First-principles data

crystal	space group	system	experiment	functional	volume [Å^3/atom]
Ge₅S₄Se	No. 166	-	-	N12	19.6
PtAg₂F₆	No. 148	-	-	r2SCAN	14.2
orthorhombic zinc monoarsenide	-	uniaxial [010] strain of -1.6%	unstrained ZnAs (Pbca): volume 19.46 Å³/atom (100 K, diffraction)	PET-MAD-S 1.6 (machine-learned potential)	19.3
Zn₄Cd₄S₇Se	No. 156	-	-	PET-OMAD-S (machine-learned potential)	22.3
NiRhIrHf	No. 47	-	-	mBEEF	14.0
CaBa₃Se₄	No. 221	-	-	r2SCAN	34.5
SnPb₂S₂Se	No. 139	-	-	r2SCAN	26.8
MnGe₂I₆	No. 12	-	-	SCAN+rVV10	35.2
TiP-type hafnium monophosphide	-	-	-	MS-B86bl	17.9
RhRuLaP₂	No. 119	-	-	r2SCAN	17.9
Zn₃HgBeS₃Te₂	No. 8	-	-	r²SCAN+rVV10	22.5
Ge₂Si	No. 164	+0.75% biaxial strain parallel to (0001)	-	GFN1-xTB (tight binding)	23.7